PET-MAD-S 1.6+D3(BJ) (machine-learned potential) predicts that MgAs2P2 (space group P2_1/c) has a bulk modulus B of 74 GPa.

HISS gives MoRu3Co2 (space group P-6m2) a net magnetization of 1.14 μ_B/atom.

mBEEF predicts that BaSrPdZn (space group R3m) (at the lattice parameters of BaSrPdAl) (remark: doubtful) has an average vF of 3.407 10⁵ m/s.

PBEsol gives NaInS2 (space group P3m1) an average volume per atom of 23.0 A^3/atom. Experimentally, NaInS2 (R-3m) has a volume of 20.76 Å³/atom (diffraction).

SevenNet-0 (machine-learned potential) gives ScIrCoGa (space group F-43m) (remark: without LO-TO splitting) a highest-frequency Γ mode without LO–TO splitting of 203 cm^-1.

PBEsol predicts that Ba2AgSb (space group R3m) has an average volume per atom of 41.7 A^3/atom.

HSE06 predicts that GaAs (space group P6_3/mmc) has a density of states N(E) averaged over approximately EF ± 0.2 eV of 0.330 states/eV per atom.

PET-OMAD-S (machine-learned potential) predicts that RbKAgRhH6 (space group P3m1) has an average volume per atom of 15.2 A^3/atom.

r2SCAN predicts that Ag2ZnSiS2Te2 (space group Fmm2) has an average volume per atom of 25.2 A^3/atom.

LC-ωPBE gives RbK3Na2As2 (space group P3m1) a calculated Eg of 4.81 eV.

r2SCAN+D3(BJ) gives TaTi2 (space group Cmmm) a density of states N(E) averaged over approximately EF ± 0.2 eV of 1.925 states/eV per atom.

r2SCAN+rVV10 gives MgLuNO (space group P4/mmm) a directional harmonic mean hole mass ⟨1/mh*⟩⁻¹ of 0.298 m0.